Simulation summary

Ga2Al5P7 in Imm2
functional: r2SCAN
computed max. energy gap near EF: 1.819 eV
computed energy gap between occupied and unoccupied states: 1.819 eV

monoclinic YScO4 in Cm, No. 8, substitutional Dy impurity at the Y site (Dy_Y), 1 of 4 replaced
functional: DD-r²SCANH
remark: doubtful: the k-points may have missed a band edge, or a crossing of bands
computed max. energy gap near EF: 6.588 eV
computed energy gap between occupied and unoccupied states: 6.588 eV

rhombohedral Sc2Ga2AlN5 in R3m, No. 160, neutral F interstitial (F_i), 40-atom host supercell
functional: r2SCAN
remark: doubtful: the cell, or its vacuum, may be too small for this result
computed max. energy gap near EF: 0.877 eV

triclinic PbSn2ZnS4 in P1, No. 1, substitutional Ga impurity at the Zn site (Ga_Zn), 1 of 4 replaced
functional: HSE06
computed max. energy gap near EF: 1.446 eV
computed energy gap between occupied and unoccupied states: 0.000 eV

rhombohedral Sr3La4O9 in R3, No. 146, neutral O vacancy defect (Vac_O) (site 2 of 3), 32-atom host supercell
functional: PBEsol
computed max. energy gap near EF: 1.816 eV
computed energy gap between occupied and unoccupied states: 0.254 eV

trigonal elemental sulfur in P3221, No. 154
functional: LDA
computed max. energy gap near EF: 1.607 eV
computed energy gap between occupied and unoccupied states: 1.607 eV
measured: S (orthorhombic, Fddd): band gap = 2.6 eV

monoclinic Na2GeS3 in P21/c, No. 14, substitutional Ga impurity at the Ge site (Ga_Ge), with 12.5% gallium
functional: WC
computed max. energy gap near EF: 2.468 eV
computed energy gap between occupied and unoccupied states: 0.000 eV

orthorhombic AgGaSeTe in I212121, No. 24
functional: HSE06
computed max. energy gap near EF: 1.288 eV
computed energy gap between occupied and unoccupied states: 1.288 eV

orthorhombic cesium fluoborate in Pnma, No. 62, substitutional Rb impurity at the Cs site (Rb_Cs), 1 of 4 replaced
functional: B3PW91
computed max. energy gap near EF: 10.51 eV
computed energy gap between occupied and unoccupied states: 10.51 eV

monoclinic dimagnesium tricarbide in C2/m, No. 12, substitutional Sn impurity at the Mg site (Sn_Mg), 1 of 24 replaced
functional: RS-DDH
computed max. energy gap near EF: 1.907 eV
computed energy gap between occupied and unoccupied states: 1.907 eV

triclinic Sc2Bi3SbTe9 in P1, No. 1, neutral Te vacancy defect (Vac_Te) (site 4 of 9), 30-atom host supercell
functional: r²SCAN+D3(BJ)-ATM
computed max. energy gap near EF: 0.549 eV
computed energy gap between occupied and unoccupied states: 0.549 eV

monoclinic Be2Sn2P3As in C2, No. 5
functional: DD-PBE0
computed max. energy gap near EF: 1.287 eV
computed energy gap between occupied and unoccupied states: 1.287 eV

K2NiF4-type Ca2SiO4 in I4/mmm
functional: HSE06
computed max. energy gap near EF: 6.201 eV
computed energy gap between occupied and unoccupied states: 6.201 eV

tetragonal zirconium orthogermanate in I41/a, No. 88, substitutional Se impurity at the Ge site (Se_Ge), 1 of 4 replaced
functional: M05
computed max. energy gap near EF: 5.140 eV
computed energy gap between occupied and unoccupied states: 5.140 eV

rhombohedral Ga5Al3As8 in R3m, No. 160, substitutional Pb impurity at the Al site (Pb_Al) (site 2 of 3), 1 of 9 replaced
functional: r2SCAN
remark: doubtful
computed max. energy gap near EF: 0.693 eV

orthorhombic barium yttrium oxide in Cmcm, No. 63, neutral Y vacancy defect (Vac_Y), 28-atom host supercell
functional: HSE06
computed max. energy gap near EF: 2.410 eV
computed energy gap between occupied and unoccupied states: 1.433 eV
total spin magnetic moment of the cell: 3 Bohr magnetons
largest atomic spin magnetic moment: 0.875 Bohr magnetons

tetragonal Tl2PtCl5Br in I4mm, No. 107, neutral Pt vacancy defect (Vac_Pt), 36-atom host supercell
functional: DD-r²SCANH
computed max. energy gap near EF: 3.459 eV
computed energy gap between occupied and unoccupied states: 3.459 eV

orthorhombic silicon(IV) sulfide
functional: HSEsol
computed max. energy gap near EF: 3.785 eV
computed energy gap between occupied and unoccupied states: 3.785 eV

CdSiP2 in I-42d, Fe substituting for Cd, 1 in 10
functional: HSE06
computed max. energy gap near EF: 1.828 eV
computed energy gap between occupied and unoccupied states: 1.828 eV
total spin magnetic moment of the cell: 4 Bohr magnetons
largest atomic spin magnetic moment: 3.507 Bohr magnetons
measured: undoped CdSiP2 (I-42d): band gap = 2.2 eV

wurtzite-stannite MgCu2SiS4
functional: MS-B86bl
computed max. energy gap near EF: 2.206 eV
computed energy gap between occupied and unoccupied states: 2.206 eV
measured: optical gap = 3.2 eV (at an unstated temperature, by diffuse reflectance)

chalcopyrite CuAlS2 in I-42d, V substituting for Cu, 1 in 10
functional: HSE06
computed max. energy gap near EF: 1.170 eV
computed energy gap between occupied and unoccupied states: 1.170 eV
total spin magnetic moment of the cell: 4 Bohr magnetons
largest atomic spin magnetic moment: 2.886 Bohr magnetons
measured: undoped CuAlS2 (chalcopyrite, I-42d): band gap = 3.49 eV

tetragonal InGaWO6 in P-421m, No. 113, neutral antisite Ga on the W sublattice (Ga_W), 36-atom host supercell
functional: HSE06
computed max. energy gap near EF: 1.346 eV
computed energy gap between occupied and unoccupied states: 0.000 eV
total spin magnetic moment of the cell: 3 Bohr magnetons
largest atomic spin magnetic moment: 0.742 Bohr magnetons

tetragonal CsKMg2Sb2 in P4mm, No. 99
functional: DD-r²SCANH
computed max. energy gap near EF: 1.974 eV
computed energy gap between occupied and unoccupied states: 1.974 eV

tetragonal InAl2BN4 in P-42m, No. 111, neutral N vacancy defect (Vac_N), 32-atom host supercell
functional: DSH
computed max. energy gap near EF: 2.453 eV
computed energy gap between occupied and unoccupied states: 1.107 eV
total spin magnetic moment of the cell: 1 Bohr magnetons
largest atomic spin magnetic moment: 0.095 Bohr magnetons

CaSO4 in I41/a, neutral O interstitial, 24-atom cell
functional: HSE06
computed max. energy gap near EF: 6.990 eV
computed energy gap between occupied and unoccupied states: 6.990 eV

cubic cesium hexaiodotellurate(IV) in Fm-3m, No. 225, neutral interstitial Te (Te_i), 36-atom host supercell
functional: DD-RSH-CAM
computed max. energy gap near EF: 2.145 eV
computed energy gap between occupied and unoccupied states: 2.145 eV
measured: undoped Cs2TeI6 (Fm-3m): optical gap = 1.59 eV (UV-vis reflectance)

monoclinic Ga5P3Se3 in Pm, No. 6, substitutional I impurity at the Se site (I_Se) (3-fold site), 1 of 9 replaced
functional: HSE06
computed max. energy gap near EF: 1.548 eV
computed energy gap between occupied and unoccupied states: 0.000 eV

monoclinic Ga3Al2P2Sb3 in Cm, No. 8, neutral antisite P on the Sb sublattice (P_Sb) (site 1 of 3), 30-atom host supercell
functional: B1WC
computed max. energy gap near EF: 1.384 eV
computed energy gap between occupied and unoccupied states: 1.384 eV

orthorhombic BeGePAs in I212121, No. 24
functional: DD-r²SCANH
computed max. energy gap near EF: 1.459 eV
computed energy gap between occupied and unoccupied states: 1.459 eV

rhombohedral Li2TaBiO6 in R3, No. 146, substitutional Zr impurity at the Ta site (Zr_Ta), 1 of 7 replaced
functional: HSE06
remark: doubtful: the cells may be in different spin or electronic states, so their differences needn't come from the stated change
computed max. energy gap near EF: 2.766 eV
computed energy gap between occupied and unoccupied states: 0.186 eV
largest atomic spin magnetic moment: 0.197 Bohr magnetons

monoclinic Si2CN4 in Pc, No. 7
functional: M06-HF
computed max. energy gap near EF: 10.63 eV
computed energy gap between occupied and unoccupied states: 10.63 eV

Cd2Zn6S5Se3 in P3m1
functional: LDA+U
computed max. energy gap near EF: 0.684 eV
computed energy gap between occupied and unoccupied states: 0.684 eV